DFT results

According to PET-OMAD-S (machine-learned potential), tungsten vanadium germanide (WVGe2) (Pmm2) (remark: without LO-TO splitting) has a highest-frequency Γ mode without LO–TO splitting of 341 1/cm.
At the PBEsol level, monoclinic hafnium oxide (P21/c) (under biaxial strain of -2% in the (001) plane) (remark: doubtful) shows a harmonic average of the effective mass of holes over crystal directions of 2.916 m_e.
According to PBEsol, rock-salt indium monotelluride (under biaxial strain of -2.4% in the (001) plane) (remark: without LO-TO splitting) has a highest-frequency Γ mode without LO–TO splitting of 116 1/cm.
At the PBEsol level, RhSn (P63/mmc) shows a crystal density of 9.800 g/cm^3, an average nearest-neighbor distance of 2.665 angstrom, a lattice constant a of 3.906 angstrom, a c-axis length of 5.685 angstrom and a Sn-site bond length averaged over the 6 nearest neighbours of 2.665 angstrom.
According to r2SCAN, ScInN2 (C2/m) (+1.5% biaxial strain in the (001) plane) has a CBM effective mass of 0.19 m_e.
According to r2SCAN, Cs2Pb2Cl3Br3 (P-4m2) has a heat of formation of -1.68 eV/atom.
At the PBEsol level, ordered Mg0.5Zn0.5O (R-3m) shows a mean atomic volume of 9.5 Å³ per atom.
According to PET-OMAD-S (machine-learned potential), PbTi2SnS6 (P4/mmm) has a mean atomic volume of 20.7 Å³ per atom.
According to PBE+U, rubidium potassium nickel oxide (Rb4K2Ni2O5) (P42/mnm) has a largest local magnetic moment (spin contribution) of 1.600 Bohr magnetons.
At the SCAN level, a sheet of In4Se3S shows a CBM effective mass of 0.21 m_e.
At the PBE level, a nanosheet of SnGeRhVTe6 (in-plane εxx = εyy = +2.4%) shows an average nearest-neighbor distance of 2.685 angstrom, a thickness between the outermost atoms of 3.276 angstrom, a d_min(Te–first shell) of 2.665 angstrom and a largest Te–ligand distance in the first coordination shell of 2.850 angstrom.
According to rev-vdW-DF2, Pb3Se2Te (C2/m) (chemically ordered, Immm) (remark: doubtful: it includes the strain energy of another functional's geometry) has a total-energy difference E − E(ordered C2/m) of 5.423 meV per atom.
At the revPBE level, cesium copper aluminum iodide (Cs2CuAlI6) (P4/mmm) shows an electronic DOS in a window of about ±0.2 eV centered on the Fermi energy of 0.140 states/eV per atom.
According to PBE, B1 tantalum carbide (remark: without LO-TO splitting) has a highest-frequency Γ mode without LO–TO splitting of 538 1/cm.
According to PET-MAD-S 1.6 (machine-learned potential), potassium hafnium oxide (K2Hf2O5) (Pnna) (under biaxial strain of -2.25% in the (001) plane) has a mean atomic volume of 14.7 Å³ per atom.
At the PBEsol level, Se (P3221) (at 4 GPa) shows a lattice constant a of 3.812 angstrom, a c-axis length of 5.156 angstrom, a crystal density of 6.064 g/cm^3, an average nearest-neighbor distance of 2.466 angstrom and a shortest distance between selenium and a neighbouring atom of 2.466 angstrom. In the lab, Se (phase not stated) at ambient pressure shows a density of 4.82 g/cm³ (one of two values).
At the LDA level, ordered AgCl0.5I0.5 (R-3m) shows a heat of formation of -0.42 eV/atom.
At the MACE-MPA-0 (machine-learned potential) level, FeCoCuPb (F-43m) shows a C11 of 106.8 GPa, a C12 of 128.3 GPa and a C44 of 19.72 GPa.
At the HSE03 level, boron nitride (P-6m2) shows a theoretical direct gap Eg,dir of 5.569 eV. Experiment gives BN (hexagonal layered, P63/mmc) a smallest direct gap of 6.36 eV (film, 300 K, photocurrent excitation spectroscopy).
At the r2SCAN level, BaPbZrNbO6 (P4mm) (at 5 GPa) shows a lattice constant a of 4.094 angstrom, a c-axis length of 8.199 angstrom, a crystal density of 7.547 g/cm^3 and an average nearest-neighbor distance of 2.196 angstrom.
According to PET-OMAD-S (machine-learned potential), ordered Sn0.125Si0.875C (P3m1) (under biaxial strain of +0.8% in the (0001) plane) has a total energy per atom referenced to zero strain of 2.256 meV per atom and an avg. in-plane stress (+ = tension) of 4.047 GPa.
According to optB88-vdW, PbGeC2 (P-4m2) has a mean atomic volume of 15.3 Å³ per atom.
At the SCAN level, dinickel germanide (P63/mmc) shows an electronic DOS in a window of about ±0.2 eV centered on the Fermi energy of 0.592 states/eV per atom.
According to PBEsol, zinc arsenide (Zn4As3) (R-3m) has a mean atomic volume of 17.5 Å³ per atom.